DFT results

Formula & Symmetry & Case & Theory & Remark & Result & experiment \\
\hline
In2GaAlSb3As & P1 & - & HISS & - & bulk modulus 58 GPa & - \\
MgCdVO$_4$ & No. 8 & - & DFT-HSE06 & - & largest spin moment on one atom 0.844 μB & - \\
CoNiAgIr & No. 25 & uniaxial [010] strain of -1% & DFT-HSE06 & - & density of states within about 0.2 eV of the Fermi level 0.332 states/eV per atom; spin polarisation near the Fermi level -19.60 %; largest spin moment on one atom 2.356 μB; energy relative to the unstrained cell 1.064 meV/atom; uniaxial stress, positive in tension -2.444 GPa & - \\
In$_5$As$_2$Sb$_3$ & No. 166 & - & DFT-HSE06 & - & formation energy 0.0 eV/atom & - \\
RhSn2 & I4/mcm & -1% biaxial strain in the (001) plane & DFT-HSE06 & - & volume 19 Å³/atom & unstrained RhSn2 (I4/mcm): volume 19.37 Å³/atom (diffraction) \\
MnSbO$_2$I & No. 11 & using the CdSbO$_2$I cell parameters & DFT-HSE06 & - & largest spin moment on one atom 4.474 μB & - \\
Ag$_5$Cu & No. 123 & - & DFT-r2SCAN & - & resistivity from phonons at 300 K (in the basal plane) 2.262 μΩ cm; resistivity from phonons at 300 K (along c) 2.287 μΩ cm; electron-phonon coupling constant λ 0.163; electrons' mean free path at 300 K 39.57 nm & - \\
HgBe$_4$SSe$_4$ & No. 160 & - & DFT-HSE06 & - & calculated band gap 1.6 eV & - \\
LiNi2P2 & I4/mmm & - & DFT-PBEsol & - & elastic constant C33 260.9 GPa; elastic constant C44 44.05 GPa; Poisson's ratio (Hill average) 0.344; longitudinal speed of sound in a polycrystal 6.333 km/s; transverse speed of sound in a polycrystal 3.085 km/s; elastic Debye temperature 443.0 K & - \\
Cs$_2$SrMnBr$_6$ & No. 225 & - & DFT-HSE06 & - & lattice constant a 11.39 Å; density 3.988 g/cm³; mean distance to the nearest neighbour 2.994 Å; mean distance from Br to its 2 nearest neighbours 2.848 Å & - \\
SnGe & F-43m & -1.5% biaxial strain in the (110) plane & GFN1-xTB (tight binding) & - & volume 28 Å³/atom & - \\
AgAlO2 & P63/mmc & -1% biaxial strain in the (0001) plane & DFT-r2SCAN & - & lowest optical phonon at the zone centre (negative if imaginary) 48.23 cm⁻¹; mean lattice thermal conductivity at 300 K 51.14 W/(m K); lattice thermal conductivity across the c axis at 300 K 55.46 W/(m K); lattice thermal conductivity along the c axis at 300 K 42.49 W/(m K); mean lattice thermal conductivity at 300 K with a single isotope of each element 51.81 W/(m K) & - \\
ScAlN$_2$ & No. 115 & ε$_{biax}$ = +1% in the (110) plane & PBEsol on HSE06 bands + spin-orbit coupling & doubtful & electron mobility at 300 K (mean over directions) 325.7 cm²/(V s); electron mobility at 300 K (in the strained plane, on average) 312.8 cm²/(V s); electron mobility at 300 K (normal to the strained plane) 351.5 cm²/(V s) & - \\
ScCuAg$_2$ & No. 99 & - & SevenNet-0 (machine-learned potential) & - & formation energy -0.2 eV/atom & - \\
Zr$_4$CuGaC$_2$ & No. 187 & using the Ti$_4$CuGaC$_2$ cell parameters & HSE12 & - & calculated band gap 0.0 eV & - \\
Zr$_3$SiC & No. 221 & - & BEEF-vdW & - & lowest optical phonon at the zone centre (negative if imaginary) 56.34 cm⁻¹ & - \\
Ca$_2$MgAsClI$_2$ & No. 6 & - & DFT-r2SCAN & without LO-TO splitting & highest zone-center phonon 337 cm-1 & - \\
CaHe$_2$TiF$_6$ & No. 225 & - & PET-MAD-S 1.6 (machine-learned potential) & without LO-TO splitting & highest zone-center phonon 618 cm-1 & - \\
GeSi$_3$ & No. 160 & - & PET-OMAD-S (machine-learned potential) & - & volume 21 Å³/atom & - \\
RbLiWO4 & I-4 & -1.2% uniaxial strain along [001] & DFT-HSE06 & - & lattice constant a 5.807 Å; lattice constant c 7.930 Å; density 4.226 g/cm³; mean distance to the nearest neighbour 1.968 Å; shortest distance from Rb to its first shell of neighbours 2.992 Å; longest distance from Rb to its first shell of neighbours 3.516 Å & - \\
ZrTiGe$_2$O$_8$ & No. 71 & P = 2.5 GPa & DD-r2SCANH & - & calculated band gap 3.9 eV & - \\
Ba4SeTe3 & Pmmm & - & DFT-PBEsol & - & bulk modulus 34 GPa & - \\
BaSr$_3$Ca$_4$Sn$_4$ & No. 6 & - & DFT-HSE06 & - & mean distance from Ba to its 16 nearest neighbours 4.043 Å; mean distance from Sr to its 16 nearest neighbours 4.020 Å & - \\
YSF & P-6m2 & - & DFT-PBEsol & - & lowest optical phonon at the zone centre (negative if imaginary) 163.1 cm⁻¹; mean lattice thermal conductivity at 300 K 7.986 W/(m K); lattice thermal conductivity across the c axis at 300 K 8.010 W/(m K); lattice thermal conductivity along the c axis at 300 K 7.938 W/(m K); mean lattice thermal conductivity at 300 K with a single isotope of each element 7.999 W/(m K) & - \\
TaAg$_2$Cu$_3$ & No. 99 & P = 4 GPa & DFT-r2SCAN & - & lowest optical phonon at the zone centre (negative if imaginary) 77.07 cm⁻¹ & - \\
BaMgCu & P-6m2 & - & BLYP & - & formation energy -0.2 eV/atom & - \\
Na$_4$GaCl$_5$ & No. 12 & - & DFT-r2SCAN & - & formation energy -1.8 eV/atom & - \\
HgZn$_2$CdTe$_4$ & No. 6 & - & PET-OMAD-S (machine-learned potential) & - & shear modulus (Hill average) 16.80 GPa; Young's modulus (Hill average) 44.68 GPa; highest zone-centre vibration of the computed cell 181.5 cm⁻¹; energy of mixing from HgZn3Te4 and HgCd3Te4 in the Pmm2 structure 2.994 meV/atom; Poisson's ratio (Hill average) 0.329; longitudinal speed of sound in a polycrystal 3.217 km/s & - \\
Zn3CdO2S2 & C2 & +1% biaxial strain in the (001) plane & DFT-PBEsol & doubtful & static dielectric constant 11 & - \\
hcp In & P63/mmc & - & TM & - & density of states within about 0.2 eV of the Fermi level 0.478 states/eV per atom; mean Fermi velocity 14.10 10⁵ m/s & - \\
NaScAg$_2$Cl$_6$ & No. 146 & ε$_{biax}$ = +0.75% in the (0001) plane & rev-vdW-DF2 & - & calculated smallest direct gap 2.744 eV & - \\
Sc$_3$NiAu$_2$ & No. 123 & - & DFT (LDA) & - & volume 17 Å³/atom & - \\